{"compound": "MgScCrS4", "space_group": "Imma", "method": "DFT (r2SCAN)", "atomic volume [Å3/atom]": 20.2}
{"compound": "InBP2", "space_group": "I-42d", "method": "r²SCAN+rVV10", "atomic volume [Å3/atom]": 17.3}
{"compound": "TiNb2B", "space_group": "Cmcm", "method": "DFT (r2SCAN)", "theoretical density [g/cm^3]": 7.04, "crystal binding energy relative to isolated atoms [eV/atom]": 6.32, "DOS at E_F [per eV per atom]": 0.974}
{"compound": "Cs2Cd3Te4", "space_group": "Ibam", "system": "temperature: 300", "method": "Boltzmann equation in r²SCAN+rVV10", "lattice thermal conductivity (κ_xx + κ_yy + κ_zz)/3 at 300 K (r2SCAN, BTE) [W/(m·K)]": 0.53, "minimum principal component of κ_ph(300 K) from the BTE at the r²SCAN level [W/(m·K)]": 0.44, "r2SCAN Boltzmann-transport lattice thermal conductivity anisotropy (highest/lowest direction) at 300 K": 1.30, "r2SCAN+vdW average phonon linewidth-to-frequency ratio at 300 K [%]": 3.7, "proportion of κ_lat due to interband phonon tunnelling at 300 K (r2SCAN with vdW interactions) [%]": 20}
{"compound": "TiTa14V3C9", "space_group": "P3", "method": "DFT (r2SCAN)", "G [GPa]": 145, "Young modulus [GPa]": 367}
{"compound": "Hg2GeSe4", "space_group": "P-42m", "method": "r²SCAN+rVV10", "E_form [eV/atom]": -0.26}
{"compound": "Pt8Ir2Te3Se17", "space_group": "Pm", "method": "hybrid DFT (HSE06)", "calculated energy band gap [eV]": 0.40}
{"compound": "Ti3CN", "space_group": "R3m", "method": "DFT (PBEsol)", "atomic volume [Å3/atom]": 11.3}
{"compound": "BaTeF6", "space_group": "P212121", "method": "r²SCAN+rVV10", "bulk modulus B [GPa]": 46}
{"compound": "Sc4SbSeBr4", "space_group": "P2/c", "system": "(100) surface", "method": "DFT (r2SCAN)", "γ_surf [J m⁻²]": 0.02}
{"compound": "AgCu2PSe4", "space_group": "I-42m", "system": "temperature: 600, carriers: holes, doping: 19", "method": "DFT (r2SCAN)", "hole mobility μ_h at 600 K along the second-highest-mobility axis (AMSET) [cm²/(V s)]": 35, "relative contribution of polar optical phonons to hole scattering in the pure crystal at 600 K [%]": 83, "Fröhlich scattering rate for holes in the pristine material at 600 K [per ps]": 53.5, "AMSET-calculated mobility at 600 K for a hole concentration of 10¹⁹ cm⁻³ [cm²/(V s)]": 26, "electrical conductivity σ computed with AMSET for 10¹⁹ cm⁻³ hole doping at 600 K [S/cm]": 41, "doping-optimised p-type AMSET power factor along the most favourable axis at 600 K [μW/(cm K²)]": 37.4}
{"compound": "MgAgSb", "space_group": "I-4c2", "method": "hybrid DFT (HSE06)", "calculated direct band gap [eV]": 0.75, "calculated band gap including spin-orbit coupling [eV]": 0.28, "experiment": "band gap = 0.16 eV (estimate from experiment)"}
{"compound": "Li2Pd5In2", "space_group": "P4/mmm", "system": "spin-orbit: if heavy", "method": "DFT (r2SCAN)", "ρ(300 K) for 8 nm × 8 nm wire (r2SCAN, SOC-corrected where applicable) [μΩ cm]": 23.0}
{"compound": "HfSnO4", "space_group": "P21/c", "method": "DFT (r2SCAN)", "calculated direct band gap [eV]": 3.36}
{"compound": "TmTa5B12", "space_group": "Pmmm", "method": "DFT (r2SCAN)", "atomic volume [Å3/atom]": 9.4}
{"compound": "Pb4Te2SeS", "space_group": "R-3m", "system": "temperature: 300, bands: hse06, carriers: electrons, doping: 19", "method": "strained cells' stresses (r²SCAN+rVV10)", "P-wave modulus M as provided to AMSET [GPa]": 88}
{"compound": "TlYS2", "space_group": "R-3m", "system": "carriers: holes", "method": "PBEsol, with the gap widened to HSE06's", "electronic part of the relative permittivity after widening the bandgap to that of HSE06": 6.6, "ε_static (E_g widened to the HSE06 value)": 27.8}
{"compound": "Rb2HfO3", "space_group": "Cmce", "method": "r²SCAN0", "atomic volume [Å3/atom]": 21.8}
{"compound": "ZnBe2O3", "space_group": "I-4m2", "method": "DFT (r2SCAN)", "G [GPa]": 100, "Young modulus [GPa]": 256}
{"compound": "Ca3YO4", "space_group": "I4/mmm", "method": "DFT (PBEsol)", "atomic volume [Å3/atom]": 13.4}
{"compound": "Cs2Sn5Si3B16N16F24", "space_group": "P1", "method": "hybrid DFT (HSE06)", "magnetic moment per atom [μB per atom]": 0.00}
{"compound": "Na2PdH2", "space_group": "I4/mmm", "method": "r²SCAN+rVV10", "atomic volume [Å3/atom]": 13.8}
{"compound": "Hg2W3MoSe8", "space_group": "P-3m1", "system": "temperature: 600, carriers: electrons, doping: 19", "method": "strained cells' stresses (r²SCAN+rVV10)", "P-wave modulus M as provided to AMSET [GPa]": 80}
{"compound": "alpha-Al2O3", "space_group": "R-3c", "method": "DFT (r2SCAN)", "atomic volume [Å3/atom]": 8.5, "experiment": "volume = 8.47 Å³/atom (diffraction)"}